First-principles data

Compound & Space group & Case & experiment & Theory & Remark & Result \\
\hline
Sr$_{3}$AsClBr$_{2}$ & P4/mmm & - & - & MACE-MPA-0 (machine-learned potential) & - & mean atomic volume 34.8 A^3/atom \\
Mg2Hg2S3Se & Cmm2 & - & - & GAM & - & m$_{e}$* 0.16 m0 \\
SrCaCuO$_{2}$F$_{2}$ & Cmcm & - & - & DFT (r2SCAN) & - & formation energy from the elements -2.91 eV atom⁻¹ \\
lead cobalt tungstate & C2/m, No. 12 & - & - & TASK & - & magnetic moment per atom 0.30 μB/atom \\
CsUZrTe$_{5}$ & Pmma & - & - & DFT (PBEsol) & - & longest Zr–neighbour distance in the first coordination sphere 3.099 Å \\
full-Heusler ZrCo2Ga & Fm-3m & - & - & DFT (LDA) & doubtful: it includes the strain energy of another functional's geometry & formation energy from the elements -0.52 eV atom⁻¹ \\
FePS4 & C2/m & - & - & hybrid DFT (HSE06) & doubtful: the run may have ended in a false, metastable or unconverged electronic or spin state & maximum local spin moment 1.166 μ_B \\
C$_{4}$H$_{4}$N$_{6}$S$_{2}$ & C2/c & - & - & r²SCAN+D3(BJ) & - & softest optical mode frequency at q = 0 (negative if unstable) 51.69 cm⁻¹ \\
Y$_{3}$PbC & Pm$\bar{3}$m & (110) plane strained biaxially by -0.8% & - & DFT (r2SCAN) & - & mean atomic volume 23.4 A^3/atom \\
V2MoO6 & P-31m & on the lattice of Nb2MoO6 & - & DFT (r2SCAN) & - & computed band gap 0.00 eV \\
Ti$_{6}$O & P$\bar{3}$1c & (10$\bar{1}$0) plane strained biaxially by +1.2% & unstrained Ti6O (P-31c): a = 5.14, c = 9.48 Å (diffraction) & DFT (r2SCAN) & - & lattice parameter c 9.576 Å; ρ 4.662 g/cm^3; average nearest-neighbor distance 2.097 Å; shortest center-to-vertex distance in the Ti coordination polyhedron 2.092 Å; longest Ti–neighbour distance in the first coordination sphere 2.105 Å; lattice strain Δd/d$_{0}$ of the (10$\bar{1}$0) planes -1.419 % \\
Sr$_{4}$Te$_{3}$ & R$\bar{3}$m & uniaxial strain ε = -1.6% along [1$\bar{1}$00] & - & HSE12 & - & computed band gap 0.00 eV \\
Mg$_{2}$InVO$_{6}$ & R3 & - & - & LDA+U & - & m$_{e}$* 1.12 m0 \\
Ca$_{3}$YPt$_{4}$ & I4/mmm & uniaxial strain ε = -0.75% along [001] & - & DFT (PBEsol) & - & mean atomic volume 20.3 A^3/atom \\
Ti$_{3}$GaC & Pm$\bar{3}$m & - & - & DFT (PBEsol) & - & N(E) within ~0.2 eV of E$_{F}$ 0.605 states/eV per atom; Hill-averaged shear modulus G$_{H}$ 106.0 GPa; Young's modulus E in the Hill approximation 262.2 GPa; second-order elastic constant C$_{11}$ 358.1 GPa; second-order elastic constant C$_{12}$ 70.30 GPa; second-order elastic constant C$_{44}$ 86.20 GPa \\
C$_{4}$H$_{12}$Br$_{4}$FeP & F$\bar{4}$3m & +2% equibiaxial strain in (001), other strain components zero & - & TASK & - & computed band gap 2.34 eV \\
ZrNbO$_{4}$ & R$\bar{3}$m & uniaxial strain ε = +2% along [0001] & - & LAK & - & N(E) within ~0.2 eV of E$_{F}$ 1.062 states/eV per atom \\
Ir$_{3}$Co & Imm2 & parallel (FM) spin order & - & DFT (r2SCAN) & - & magnetic moment per atom 0.78 μB/atom \\
Y$_{4}$Ni$_{2}$ZnGa & R$\bar{3}$m & - & - & DFT (PBEsol) & - & softest optical mode frequency at q = 0 (negative if unstable) 54.28 cm⁻¹ \\
Cs$_{2}$AuBi & Cmcm & (001) plane strained biaxially by +3% & - & TASK & - & computed direct band gap 2.111 eV \\
S & Pm$\bar{3}$m & - & S (Fddd): volume = 26.15 Å³/atom (293 K, diffraction) & DFT (r2SCAN) & - & mean atomic volume 17.0 A^3/atom \\
ZrS$_{3}$ & Cmcm & - & ZrS3 (P21/m): hole mass = 0.49 m_e (along a, nano-ARPES) & rMS-RPBEl & - & hole eff. mass (directional harmonic avg.) 0.940 m0 \\
VMoPd8 & P4/m & on the lattice of VMoNi8 & - & r²SCAN+rVV10 & - & N(E) within ~0.2 eV of E$_{F}$ 0.630 states/eV per atom \\
Zn$_{2}$PbSe$_{4}$ & I$\bar{4}$ & same cell size and shape as Zn$_{2}$SnSe$_{4}$ & - & evGW@r²SCAN & - & computed direct band gap 0.893 eV \\
Co9ZnGa2 & P4/mmm & at 12 GPa & - & DFT (r2SCAN) & - & N(E) within ~0.4 eV of E$_{F}$ 0.926 states/eV per atom; spin polarization around the Fermi energy -75.95 %; maximum local spin moment 1.735 μ_B \\
InHgGaF6 & P312 & - & - & hybrid DFT (HSE06) & - & photon energy at which the absorption coefficient reaches 10 μm⁻¹ 2.613 eV; reflectivity at 589 nm 11.06 %; n at 589 nm 1.997; imaginary part of the refractive index at 589 nm 0.000; n at 193 nm 1.798; imaginary part of the refractive index at 193 nm 0.858 \\
Ni$_{2}$NbGe$_{2}$ & I4/mmm & - & - & PET-OMat-S (machine-learned potential) & without LO-TO splitting & highest-frequency Γ mode without LO–TO splitting 311 cm⁻¹ \\
CsBS2 & Immm & - & - & PET-OMat-S (machine-learned potential) & - & mean atomic volume 27.4 A^3/atom \\
Ca$_{3}$ScNSb$_{2}$ & Immm & - & - & hybrid DFT (HSE06) & doubtful: it includes the strain energy of another functional's geometry & formation energy from the elements -1.29 eV atom⁻¹ \\
HfZrPtS$_{3}$Se$_{3}$ & Cm & - & - & DFT (r2SCAN) & doubtful & imaginary part of the refractive index at 589 nm 1.281 \\
Hf$_{3}$Zr$_{3}$PtSb$_{2}$ & P$\bar{6}$2m & (0001) plane strained biaxially by +2% & - & hybrid DFT (HSE06) & - & computed band gap 0.00 eV \\
MgNi$_{2}$Al & Fm$\bar{3}$m & - & - & MACE-MPA-0 (machine-learned potential) & - & Hill-averaged shear modulus G$_{H}$ 56.07 GPa; Young's modulus E in the Hill approximation 146.2 GPa; E − E(P4/mmm) 12.52 meV atom⁻¹; Poisson's ratio (Hill) 0.304; longitudinal wave velocity of the polycrystalline aggregate 6.083 km s⁻¹; polycrystalline shear wave velocity 3.228 km s⁻¹ \\